Simulation summary

| formula | symmetry | case | experimental value | method | average volume per atom [Å^3/atom] |
|---|---|---|---|---|---|
| Zn5HgS4Se2 | P3m1 | - | - | HSE06 | 22.0 |
| C₅H₄N₂O₂ | P2₁/m, monoclinic | uniaxial strain ε = -3% along [010] | unstrained C5H4N2O2 (P21/m): volume 10.17 Å³/atom (293 K, diffraction) | r²SCAN+D3(BJ)-ATM | 9.3 |
| SrMgSn₂Se₄ | Cmmm, orthorhombic | - | - | PBEsol | 25.7 |
| V2CSb | P63/mmc | - | - | PBEsol | 13.2 |